DFT results

As measured, GaP (F-43m) has a volume of 20.24 Å³/atom (diffraction). According to PBE, GaP [R-3m] has a volume per atom of 21.0 Å³ per atom.
According to GFN1-xTB (tight binding), W4S5Se3 [P3m1] has a reciprocal of the direction-averaged inverse hole effective mass of 0.734 m_e.
At the rigid-ion Morse (force field) level, Mg2TiGeO6 [R3] shows a bulk modulus B of 175 GPa.
According to r²SCAN, TiTaCo6 [P4/mmm] ([110], [001] shear strain component = +2.25%) has a calculated bandgap energy of 0.00 eV.
At the PET-OMAD-S (machine-learned potential) level, VHfTaC3 [P3m1] shows a volume per atom of 10.6 Å³ per atom.
At the MACE-MPA-0 (machine-learned potential) level, W3HfSe6Te2 [Pmm2] (remark: doubtful: it includes the strain energy of another functional's geometry) shows a ΔHf of -0.55 eV atom⁻¹.
According to LDA, CuSbF2Br2 [P4mm] has a N(E) within ~0.2 eV of EF of 0.116 states/eV per atom.
According to PBEsol, CsHClF [Ima2] (-1% biaxial strain in the (010) plane) has a longest F–neighbour distance in the first coordination sphere of 1.031 Å.
According to GFN1-xTB (tight binding), In5P3As2 [R3m] ([0001] axis strained uniaxially by +1.5%) has an energy difference ΔE with respect to the unstrained lattice of 1.389 meV/atom and an applied uniaxial stress (σ > 0 for tension) of 1.115 GPa.
According to PBE, ZnTlGaO4 [R3m] has a ρ_calc of 7.508 g/cm3, a mean nearest-neighbor separation of 2.024 Å, a lattice parameter along the a axis of 3.429 Å, a unit-cell edge length c of 26.29 Å and a mean Ga-site bond distance (CN = 5) of 1.975 Å.
According to MACE-MPA-0 (machine-learned potential), Ge2Sb2SeTe4 [Cm] (+1.6% biaxial strain parallel to (001)) has a volume per atom of 32.0 Å³ per atom.
At the PBEsol level, CuVSSe [Pmm2] shows a longest Se–neighbour distance in the first coordination sphere of 2.416 Å.
According to PBEsol0, Rb4SnS4 [P-43m] has a calculated bandgap energy of 3.65 eV.
At the CHGNet 0.3.0 (machine-learned potential) level, a sheet of GaS shows a lowest Γ-point phonon frequency excluding acoustic modes (imaginary reported as negative) of 36.74 cm⁻¹.
In the lab, Ta (Im-3m) shows a density of 16.6 g/cm³ (bulk) and a = 3.303 Å (body-centered cubic, 293 K). According to PBEsol, Ta [Im-3m] has a ρ_calc of 17.00 g/cm3 and a lattice parameter along the a axis of 3.282 Å.
At the r2SCAN+rVV10 level, VTeF2 [P4/mmm] (remark: not the ground state; doubtful) shows a volume per atom of 20.4 Å³ per atom.
At the AM05 level, matlockite (PbFCl) shows a bulk modulus B of 57 GPa.
At the PBE level, BaCaLuAsO6 [P42/mmc] shows a volume per atom of 13.1 Å³ per atom.
According to WC, TiHfRu2N2 [P4mm] has a calculated bandgap energy of 0.00 eV.
At the WC level, MgCr2Te4 [Fd-3m] (at 5 GPa) shows a max. atomic spin moment ms of 2.795 μ_B.
According to PBEsol, YNiPb3 [Cmmm] has a ρ_calc of 10.14 g/cm3, a mean nearest-neighbor separation of 2.688 Å, a lattice parameter along the a axis of 4.616 Å, a cell parameter along the b axis of 24.32 Å, a unit-cell edge length c of 4.487 Å and a mean Pb-site bond distance (CN = 3) of 2.743 Å.
According to Stillinger-Weber (force field), Cd2ZnS3 [P3m1] has a c44 of 34.88 GPa, a Voigt-Reuss-Hill Poisson ratio ν_VRH of 0.269, a longitudinal wave velocity of the polycrystalline aggregate of 5.226 km/s, a speed of sound (shear waves, polycrystal) of 2.936 km/s and a θD^el of 342.1 K.
At the PBE level, Hf9W3CrAs [P63/mmc] shows a max. atomic spin moment ms of 0.000 μ_B.
According to PET-OMat-S (machine-learned potential), InAl2BP4 [P3m1] has a ΔHf of -0.21 eV atom⁻¹.
In experiments on PdSb (P63/mmc), the volume is 20.10 Å³/atom (diffraction). At the PBEsol level, NiAs-type PdSb shows a volume per atom of 20.1 Å³ per atom.
As measured, unstrained Ti2O3 (corundum, R-3c) has a band gap of 0.1 eV (approximate, low-temperature insulating phase). According to LAK, corundum-type Ti2O3 [R-3c] (+3% biaxial strain parallel to (0001)) has a calculated bandgap energy of 0.00 eV.
According to rSCAN, TaNbC2 [P-6] has a N(E) within ~0.4 eV of EF of 0.449 states/eV per atom.
Experimentally, BP (zincblende, F-43m) has an electron mass of 0.67 m_e (300 K). At the LDA (VWN) level, BP [P-6m2] shows an electron effective mass of 0.32 m_e.
As measured, In0.75Ga0.25P (P63mc) has a band gap of 1.6 eV (nanostructure, 10 K, photoluminescence assigned to band-to-band emission). At the PBE0@PBE level, In3GaP4 [P-43m] ([111] axis strained uniaxially by -3%) shows a calculated direct gap Eg,dir of 2.211 eV.
Experiment gives Si0.75Ge0.25 (diamond-type random alloy, Fd-3m) a highest zone-centre phonon of 502 cm⁻¹ (film, 300 K, Raman scattering). At the PBEsol level, GeSi3 [Pmn21] (remark: without LO-TO splitting) shows a maximum zone-center phonon frequency (no LO-TO splitting) of 493 cm⁻¹.
According to PBE, Ir3Cu3Al2 [R-3m] has a volume per atom of 13.8 Å³ per atom.
According to GFN1-xTB (tight binding), SiSn [R-3m] (+2% biaxial strain parallel to (11-20)) (remark: without LO-TO splitting) has a maximum zone-center phonon frequency (no LO-TO splitting) of 464 cm⁻¹.